Formula	Symmetry	System	Method	Remark	Result	experiment
LiEuGe2	Pnma	-	PBE+U	-	net moment 0.00 μB/atom	-
ZnZrF6	P-31c	-	DFT (r2SCAN)	-	energy of formation -3.49 eV/atom	-
CoC4N2H4Br2	Cmmm	-	rVV10	doubtful: it relaxed to a cell whose proportions differ from the given one's by over 8%	volume 12.1 Å³/atom	-
UCo4Sn	F-43m	-	DFT (PBEsol)	-	lattice constant a 6.859 Å; density 12.20 g/cm³; mean distance to the nearest neighbour 2.542 Å	-
CsH	Pm-3m	+1% biaxial strain in the (111) plane	DFT (r2SCAN)	-	calculated band gap 3.12 eV	CsH (Fm-3m): band gap = 4.4 eV (at zero pressure)
CdO	Fm-3m	+1% biaxial strain in the (001) plane	DFT (PBEsol)	-	volume 13.0 Å³/atom	unstrained CdO (Fm-3m): volume = 12.95 Å³/atom (diffraction)
Tl2O	R-3m	-0.75% uniaxial strain along [11-20]	DFT-LDA	doubtful: the gap is so narrow that the bands may be inverted	mean electron mass 0.10 m_e	-
Ga4SbBi3	R3m	+2.25% shear strain between [1-100] and [0001]	DFT (r2SCAN)	doubtful: the differences between the cells may be largely numerical noise or rounding	shortest distance from Ga to its first shell of neighbours 2.664 Å; longest distance from Ga to its first shell of neighbours 2.751 Å	-
Ti2Ru	P-3m1	-	DFT (PBEsol)	-	elastic constant C13 150.2 GPa; elastic constant C33 222.3 GPa; elastic constant C44 81.95 GPa; largest spin moment on one atom 0.725 μB; Poisson's ratio (Hill average) 0.346; longitudinal speed of sound in a polycrystal 5.982 km/s	-
WAlO4	C2/m	-	DFT (r2SCAN)	doubtful	mean electron mass 3.58 m_e	-
CoNi	P4/nmm	-	hybrid DFT (HSE06)	doubtful: it includes the strain energy of another functional's geometry	energy of formation -0.02 eV/atom	-
BaSrMg2Si2	P4mm	-	hybrid DFT (HSE06)	-	density of states within about 0.2 eV of the Fermi level 0.050 states/eV per atom	-